Computed values

With r2SCAN, we obtain for YScIn2 (P4/mmm) a magnetic moment of 0.00 μB per atom.
Calculations on potassium calcium uranium oxide (K3Ca2UO6) (C2/m) with r2SCAN+U yield a magnetic moment of 0.08 μB per atom.
Calculations on Cs2PuV3F12 (C2/m) with r2SCAN+U yield a magnetic moment of 0.72 μB per atom.
With r2SCAN, we obtain for europium palladium antimonide (EuPd2Sb2) (P4/nmm) a magnetic moment of 0.00 μB per atom.
With r2SCAN+U+rVV10, we obtain for cesium vanadium bromide (CsV3Br12) (R3c) a magnetic moment of 0.25 μB per atom.
With r2SCAN, we obtain for zirconium titanium zinc carbide (ZrTi2ZnC) (P4/mmm) a magnetic moment of 0.00 μB per atom.
With r2SCAN, we obtain for rubidium strontium osmium oxide (RbSr2OsO5) (Immm) a magnetic moment of 0.00 μB per atom.
With r2SCAN, we obtain for manganese iron zinc nitride (MnFeZnN) (R3m) a magnetic moment of 0.00 μB per atom.
Calculations on Y8PtZn2 (C2/m) with r2SCAN yield a magnetic moment of 0.05 μB per atom.
Calculations on cerium manganese oxide (Ce4Mn4O11) (Pm) with r2SCAN+U yield a magnetic moment of 0.21 μB per atom.
Calculations on Ta2NbTe2Se4 (P3m1) with r2SCAN+rVV10 yield a magnetic moment of 0.00 μB per atom.
With r2SCAN+U, we obtain for TlNiO3 (Pnma) a magnetic moment of 0.20 μB per atom.
Calculations on Fe5Pd (Cmmm) with r2SCAN yield a magnetic moment of 2.43 μB per atom.
Calculations on cesium plutonium fluoride (CsPu3F9) (Amm2) with r2SCAN yield a magnetic moment of 1.23 μB per atom.
Calculations on the Ti-Fe-Ru compound Ti5FeRu4 (P4/mmm) with r2SCAN yield a magnetic moment of 0.00 μB per atom.
Calculations on lithium iron copper hydride (Li3FeCuH6) (R-3m) with r2SCAN yield a magnetic moment of 0.00 μB per atom.
With r2SCAN+rVV10, we obtain for RbPaCl14 (P1) a magnetic moment of 0.12 μB per atom.
Calculations on CaEu2YbAs2O (Immm) with r2SCAN yield a magnetic moment of 2.00 μB per atom.
With r2SCAN+U, we obtain for strontium cobalt oxide (Sr3CoO5) (I4/mcm) a magnetic moment of 0.00 μB per atom.
With r2SCAN, we obtain for Zr6Co2Au (Immm) a magnetic moment of 0.00 μB per atom.
As measured, MnPtGe (P-62c) has a saturation moment per atom of 1.1 μB (powder, 1.8 K, SQUID magnetometry). Calculations on manganese platinum germanide (MnPtGe) (P-6m2) with r2SCAN yield a magnetic moment of 1.31 μB per atom.
With r2SCAN, we obtain for SrAgF6 (R-3m) a magnetic moment of 0.12 μB per atom.
With r2SCAN+rVV10, we obtain for Rb2ReI2Br4 (I4/m) a magnetic moment of 0.00 μB per atom.
With r2SCAN, we obtain for the Ce-Mg-Cu compound CeMgCu2 (P6_3/mmc) a magnetic moment of 0.03 μB per atom.